Calculated properties

Task: estimate the HSE06+D3 result for zabuyelite (Li2CO3) (C2/c).
Answer: computed Eg^dir 7.39 eV
As measured, it has an optical gap of 7.5 eV (roughly, between 7.1 and 7.6 eV by the onset's assumed shape, at 295 K, by reflection electron energy loss spectroscopy).